Q: What does LDA give for SnSi3Ge4 in R3m (-2.25% biaxial strain in the (0001) plane)?
A: The V/N is 22.1 Å³/atom.

Q: What does PBE give for Sr2HfTaO6 in C2/m?
A: The calculated VBM–CBM gap is 0.00 eV.

Q: What does PET-OMAD-S (machine-learned potential) give for Zn5Sn in R32?
A: The lowest zone-center optical phonon frequency (negative if imaginary) is -25.66 cm^-1.

Q: What does PBEsol give for AlH3 in Pnnm (+1% uniaxial strain along [100])?
A: The lowest zone-center optical phonon frequency (negative if imaginary) is 111.5 cm^-1 and the mean electronic dielectric constant ε$_{∞}$ is 4.250.

Q: What does PBE give for TiZrO$_{4}$ in P$\bar{4}$m2, no. 115 (remark: without LO-TO splitting)?
A: The highest Γ-point phonon frequency is 653 cm^-1.
Measurements on TiZrO4 (zirconium titanate, Zr/Ti disordered, Pbcn) find a highest zone-centre phonon of 790 cm⁻¹ (powder, Raman spectroscopy).

Task: estimate the rVV10 result for TaW$_{2}$MoS$_{8}$ in Pmm2, no. 25.
Answer: mean density of states in a window of roughly ±0.4 eV centred on E$_{F}$ 0.217 states/eV per atom

Q: What does PBE give for Ba$_{3}$ZrSn$_{2}$O$_{9}$ in P4/mmm, no. 123 (+1.2% biaxial strain parallel to (001)) (remark: without LO-TO splitting)?
A: The highest Γ-point phonon frequency is 699 cm^-1.

Task: estimate the PBEsol result for rhombohedral BiFeO$_{3}$ (+1.5% biaxial (0001) strain at constant perpendicular cell length).
Answer: net magnetic moment μ 0.00 μB per atom
Experimentally, BiFeO3 (perovskite) has a saturation moment per atom of 0.01 μB (in a saturating field, 5 K, weak ferromagnetism of canted antiferromagnet, epitaxial film, SQUID magnetometry).

Q: What does AM05 give for Sn$_{2}$CGe in P3m1, no. 156 (uniaxial [0001] strain of +2%)?
A: The calculated VBM–CBM gap is 0.00 eV.

Q: What does PBE give for Zr$_{2}$GeSiO$_{8}$ in I$\bar{4}$, no. 82?
A: The V/N is 10.4 Å³/atom.

Task: estimate the PBEsol result for HfZrSe$_{4}$ in R$\bar{3}$m, no. 166 (+1% biaxial strain parallel to (0001)).
Answer: ε$_{⊥}$ (normal to the (0001) plane) -0.591 %

Q: What does LDA give for Si$_{2}$GeSn in P3m1, no. 156?
A: The V/N is 23.5 Å³/atom.

Q: What does HSE06 give for AuHO in Aem2, no. 39 (-2.4% biaxial strain parallel to (100)) (remark: doubtful: the step to a band edge, which was taken from another method's bands, may not hold here)?
A: The calculated VBM–CBM gap is 1.17 eV.

Task: estimate the PBE result for In$_{2}$GeSnO$_{7}$ in Cm, no. 8 (remark: doubtful).
Answer: direction-averaged hole mass m$_{h}$ (harmonic mean) 4.410 m_e

Task: estimate the PBE+U result for FeCo$_{3}$S$_{8}$ in R$\bar{3}$, no. 148.
Answer: mean density of states in a window of roughly ±0.4 eV centred on E$_{F}$ 0.307 states/eV per atom, spin polarisation in the vicinity of the Fermi level 96.72 % and maximum site-projected spin moment 1.926 Bohr magnetons

Q: What does mBJ give for alarsite (AlAsO$_{4}$) (remark: doubtful)?
A: The direction-averaged hole mass m$_{h}$ (harmonic mean) is 5.138 m_e.

Task: estimate the PBEsol result for AlIn$_{3}$P$_{4}$ in P$\bar{4}$3m, no. 215.
Answer: direction-averaged hole mass m$_{h}$ (harmonic mean) 0.223 m_e

Task: estimate the PBE result for Cr$_{3}$Co$_{3}$Ir$_{2}$ in P$\bar{6}$m2, no. 187.
Answer: calculated VBM–CBM gap 0.00 eV

Q: What does PET-OMAD-S+D3(BJ) (machine-learned potential) give for Sn3GeSi2N8 in Pm?
A: The formation enthalpy is -0.35 eV per atom.

Task: estimate the PBEsol result for Li$_{2}$Lu in Fd$\bar{3}$m, no. 227 (at the lattice parameters of Li$_{2}$La).
Answer: mean nearest-neighbour distance 3.165 Å and average distance from the Lu site to its 16 nearest neighbors 3.549 Å

Task: estimate the SevenNet-0 (machine-learned potential) result for ZrP in Fm-3m.
Answer: VRH shear modulus G 58.54 GPa, isotropic Young's modulus in the Voigt–Reuss–Hill (VRH) scheme 154.7 GPa, elastic tensor component C$_{11}$ 300.2 GPa, elastic tensor component C$_{12}$ 65.97 GPa, elastic tensor component C$_{44}$ 35.33 GPa and isotropic Poisson ratio (VRH) 0.321

Q: What does HSE06 give for wurtzite InAs in P6$_{3}$mc, no. 186?
A: The calculated direct band gap is 0.245 eV.
As measured, InAs (wurtzite, P63mc) has a band gap of 0.44 eV (nanostructure, 300 K, polarized photocurrent spectroscopy).

Task: estimate the PET-OMat-S (machine-learned potential) result for Li18Pb5Si3 in P3m1.
Answer: lowest zone-center optical phonon frequency (negative if imaginary) 19.37 cm^-1

Task: estimate the Stillinger-Weber (force field) result for R8 Si (uniaxial [0001] strain of +1%).
Answer: lowest zone-center optical phonon frequency (negative if imaginary) 116.6 cm^-1